Compound & Symmetry & System & Functional & Remark & Result & experiment \\
\hline
NbNi3P3 & P21/m & - & r2SCAN+rVV10 & - & net magnetic moment μ 0.00 Bohr magnetons per atom & - \\
Be$_{2}$B$_{2}$O$_{5}$ & C2 & - & r2SCAN & - & net magnetic moment μ 0.00 Bohr magnetons per atom & - \\
Mn$_{2}$MoO$_{6}$ & C2/c & - & r2SCAN+U & - & formation energy from the elements -1.91 eV atom⁻¹ & - \\
LiNbMoB$_{6}$ & P6$_{3}$/mmc & - & r2SCAN & - & shear modulus 246 GPa; elastic modulus (E) 561 GPa & - \\
Na$_{4}$MoSe$_{5}$ & I4 & - & r2SCAN & - & net magnetic moment μ 0.00 Bohr magnetons per atom & - \\
Zr2Mn5Sn3 & I4/mmm & - & r2SCAN & - & ρ 7.10 g/cm^3; E$_{hull}$ (compound itself excluded from the hull) 11 meV/atom; cohesive energy E$_{c}$ 4.00 eV atom⁻¹; Fermi-level density of states 0.44 per eV per atom & - \\
MgCrS$_{2}$(11$\bar{2}$) & C2/c & - & r2SCAN & - & surface energy per unit area 0.59 J m-2 & - \\
YPtAl & P$\bar{6}$m2 & - & the RPA on two polymorphs (on r2SCAN's orbitals) & - & E$_{RPA}$ − E$_{RPA}$(other polymorph) 170 meV/atom & - \\
OsNbO4 & P21/c & - & r2SCAN & - & net magnetic moment μ 0.00 Bohr magnetons per atom & - \\
SrRu2SiBi2 & P21/m & - & r2SCAN & - & formation energy from the elements -0.49 eV atom⁻¹ & - \\
γ-lithium iron dioxide & - & - & r2SCAN+U & - & formation energy from the elements -1.95 eV atom⁻¹ & LiFeO2 (cubic, Fm-3m): formation enthalpy -769 kJ/mol (298 K) \\
LaMgCo2 & Pmma & - & PBEsol & - & V/N 18.7 A^3/atom & - \\
YZnGaO$_{4}$ & P$\bar{1}$ & - & r2SCAN & - & formation energy from the elements -2.58 eV atom⁻¹ & - \\
hcp cobalt metal & - & - & r2SCAN & - & V/N 10.6 A^3/atom & volume 11.07 Å³/atom (diffraction) \\
Cu$_{3}$Co$_{9}$O$_{16}$ & Cm & - & r2SCAN+U & - & ρ 6.24 g/cm^3; E$_{hull}$ (compound itself excluded from the hull) 5 meV/atom & - \\
Mg$_{5}$Ta$_{3}$N$_{8}$ & R$\bar{3}$m & - & r2SCAN & - & net magnetic moment μ 0.00 Bohr magnetons per atom & - \\
MgZn4Fe2O8 & R3m & - & r2SCAN+U & - & bulk modulus 147 GPa & - \\
Sr$_{2}$Co$_{2}$ScN$_{3}$ & Cmc2$_{1}$ & - & r2SCAN & - & maximum local magnetic moment 1.39 μ_B; μ$_{0M}$ 0.00 T; energetic preference for ferromagnetism over the lowest-lying alternative ordering -329 meV per magnetic atom & - \\
CuSi$_{3}$ & R$\bar{3}$m & - & r2SCAN & - & V/N 17.7 A^3/atom & - \\
Ge$_{2}$MoS$_{7}$ & C2 & - & r2SCAN+rVV10 & - & V/N 22.7 A^3/atom & - \\
Mg$_{2}$MnVO$_{4}$ & Pmma & - & r2SCAN+U & - & bulk modulus 168 GPa & - \\
La$_{4}$O$_{5}$ & P$\bar{3}$m1 & - & r2SCAN & the magnetic order is undecided & maximum local magnetic moment 0.10 μ_B; μ$_{0M}$ 0.00 T & - \\
Ti6CuGa & P3m1 & - & r2SCAN & - & ρ 5.41 g/cm^3; E$_{hull}$ (compound itself excluded from the hull) 73 meV/atom; cohesive energy E$_{c}$ 4.50 eV atom⁻¹; Fermi-level density of states 0.80 per eV per atom & - \\
Ca2Pd2O5 & Pmc21 & no spin & r2SCAN & - & calculated electronic band gap 0.15 eV & - \\
Ta$_{2}$VN$_{4}$ & I$\bar{4}$m2 & - & r2SCAN & - & formation energy from the elements -1.17 eV atom⁻¹ & - \\
SrCa$_{3}$Cr$_{4}$O$_{8}$ & P4/mmm & transition: Néel & HSE06 fit to orders, Monte Carlo & - & Néel temperature T$_{N}$ from a fit to HSE06 energies of magnetic orderings 681 K & - \\
Cr$_{2}$WO$_{4}$Cl$_{4}$ & I4$_{1}$/amd & - & r2SCAN+U & - & calculated minimum direct band gap 2.81 eV; calculated fundamental gap including spin–orbit effects 2.62 eV & - \\
Nd$_{2}$Tb$_{4}$O$_{9}$ & C2/m & - & r2SCAN & - & ρ 8.09 g/cm^3 & - \\
MgZn3Se4 & I-42m & - & HSE06 & - & V/N 23.9 A^3/atom & - \\
Sc4MnCo6Si & P-3m1 & (01-12) surface & r2SCAN+rVV10 & - & work function φ 3.44 eV & - \\
PdB & P$\bar{3}$ & - & r2SCAN & - & V/N 11.3 A^3/atom & - \\
Sn4As2Se & Cmcm & - & r2SCAN+rVV10 & - & calculated electronic band gap 0.00 eV & - \\